Computed values

At the PBEsol level, HfTiSi4 [#38] shows a volume of 14.9 Å³ per atom. According to PET-MAD-S 1.6 (machine-learned potential), CdZnO2 [#115] ((100)-plane biaxial strain: -1%) has a volume of 13.7 Å³ per atom. According to GFN1-xTB (tight binding), Al4P3As [#38] has a volume of 21.4 Å³ per atom. According to LDA, MgPb3S2Se2 [#8] has a volume of 24.8 Å³ per atom. According to r²SCAN, KLaTi2Se6 [#123] has a volume of 25.0 Å³ per atom. According to PBEsol, GeSiO4 [Cmmm] (+2% biaxial strain in the (001) plane) has a volume of 8.9 Å³ per atom. According to LDA, CdMnPI [#8] has a volume of 23.5 Å³ per atom. According to PBEsol, Ag [Fm-3m] has a volume of 16.6 Å³ per atom. As measured, Ag (Fm-3m) has a volume of 17.05 Å³/atom (293 K, diffraction). According to PBEsol, EuScMn4P4 [#10] has a volume of 15.4 Å³ per atom. At the PBEsol level, AuGa2 [#123] shows a volume of 18.1 Å³ per atom. In the lab, AuGa2 (Fm-3m) shows a volume of 18.57 Å³/atom (diffraction). According to PBEsol, Al2AsSb [R3m] has a volume of 26.0 Å³ per atom. According to MACE-MPA-0 (machine-learned potential), InBi5 [P-62m] has a volume of 31.1 Å³ per atom. At the PBEsol level, CdMn3Te4 [#164] (remark: not the ground state) shows a volume of 22.8 Å³ per atom. According to SevenNet-0 (machine-learned potential), NiAgSi4 [#123] has a volume of 16.6 Å³ per atom. According to MACE-MPA-0 (machine-learned potential), SrCa3F8 [Pm-3m] (+3% uniaxial strain along [111]) has a volume of 15.0 Å³ per atom. At the LDA+U level, Pb2FeNbO6 [#25] (magnetic ordering: ferromagnetic) (remark: doubtful) shows a volume of 12.6 Å³ per atom. According to PW91, MgZn2O3 [P63mc] (at 6 GPa) has a volume of 11.7 Å³ per atom. According to PET-OMat-S (machine-learned potential), NbWSi4 [C2/m] has a volume of 14.2 Å³ per atom. According to rev-vdW-DF2, Hf2TiSe4Te2 [#156] ((0001)-plane biaxial strain: +0.8%) has a volume of 26.5 Å³ per atom. At the PBE level, Ga7P4Sb3 [#8] (Cm ordering, 48% unlike pairs) shows a volume of 24.4 Å³ per atom. According to PBE, InAg7O4 [C2/m] has a volume of 19.3 Å³ per atom. According to PBEsol, hexagonal zinc selenide has a volume of 22.3 Å³ per atom. When it is measured, the volume is 22.39 Å³/atom (diffraction). At the vdW-DF-cx level, Mg3CdZn2S6 [Pm] shows a volume of 22.5 Å³ per atom. At the PET-OMat-S (machine-learned potential) level, Sn2Si3 [#12] shows a volume of 25.9 Å³ per atom. According to r²SCAN, Ti3Ag [#223] has a volume of 16.8 Å³ per atom. Experiment gives Ti3Ag (P4/mmm) a volume of 17.31 Å³/atom (diffraction). At the r²SCAN+rVV10 level, Li4HfCO6 [C2] shows a volume of 10.5 Å³ per atom. According to r²SCAN, IrAl2 [#123] has a volume of 16.9 Å³ per atom. According to PBE, Ni7Al2Si2 [#187] has a volume of 11.9 Å³ per atom. According to PBEsol, Ga3AlN4 [#6] has a volume of 11.1 Å³ per atom. At the PET-MAD-S 1.6 (machine-learned potential) level, HgZnSeTe [#160] shows a volume of 29.0 Å³ per atom. According to optB88-vdW, Ag3Cu2NiSn2 [Amm2] has a volume of 17.1 Å³ per atom. According to PBE+D3(BJ), Bi6Te5Se [#156] has a volume of 32.9 Å³ per atom.